Simulation summary

BEEF-vdW run on Fe₃Ge (Fm3̄m), [111] axis strained uniaxially by +2.4% finished: volume per atom = 12.0 Å3/atom; vs experiment: unstrained Fe3Ge (P63/mmc): volume 12.21 Å³/atom (diffraction)
DFT-LDA run on PdGa₂ (Fm3̄m) finished: volume per atom = 16.6 Å3/atom
DFT-LDA run on ScAlN2 (R3m), +1% biaxial strain in the (0001) plane finished: volume per atom = 12.2 Å3/atom
r²SCAN+D3(BJ) run on Sb₄Se₄TeS (P2/m), (001) in-plane biaxial strain of -1.5% finished: volume per atom = 27.1 Å3/atom